Benchmark for C8H12O2 (P-1)

Volume. Calculations give 7.9 Å³/atom with r²SCAN+rVV10. In the lab it is 8.52 Å³/atom (200 K, diffraction).